Calculated properties

Calculations on Ga$_{3}$AsSb$_{2}$ (#119) (at the lattice parameters of In$_{3}$AsSb$_{2}$) with PBEsol yield a ⟨d$_{NN}$⟩ of 2.745 Å and a ⟨d⟩ from the Ga site to its 4 NNs of 2.763 Å.
Calculations on Sn$_{3}$SSe$_{5}$ (#156) with PBE+D3(BJ) yield a m$_{h}$* (harmonic average over directions) of 0.576 mₑ.
When CoGa (Pm-3m) is measured, the formation enthalpy is -71 kJ/mol (B2). Calculations on β-CoGa with WC yield an E$_{f}$ of -0.31 eV per atom.
With MACE-MPA-0 (machine-learned potential), we obtain for Fe$_{4}$Ir$_{2}$PtNi (#12) a G$_{H}$ of 93.64 GPa, a VRH Young's modulus of 241.7 GPa, a Poisson's ratio from the Hill-averaged bulk and shear moduli of 0.291, a longitudinal sound velocity v$_{l}$ (polycrystalline) of 4.825 km/s, a transverse acoustic velocity v$_{T}$ in polycrystalline form of 2.621 km/s and an elastic-constant Debye temperature T$_{D}$ of 369.1 K.
With MEAM (force field), we obtain for Co$_{3}$Cu$_{2}$ (#71) (+1.6% axial strain along [100] at fixed cross-section) a strain energy per atom of 2.575 meV per atom and a uniaxial stress (+ tensile, − compressive) of 4.267 GPa.
With PBEsol, we obtain for SrZr$_{3}$O$_{6}$ (#155) (at 10 GPa) a mean atomic volume of 12.3 A^3/atom.
Calculations on Ge$_{13}$Si$_{3}$ (#8) (-1.5% uniaxial deformation along [010]) with GFN1-xTB (tight binding) (remark: doubtful: the gap is so narrow that the bands may be crossed or inverted) yield a computed VBM–CBM gap of 0.11 eV.
Measurements on unstrained SiO2 (P3221) find a volume of 12.58 Å³/atom (298 K, diffraction). Calculations on alpha-quartz SiO2 (P3121) (-2% uniaxial strain along [0001]) with BKS (force field) yield a mean atomic volume of 12.6 A^3/atom.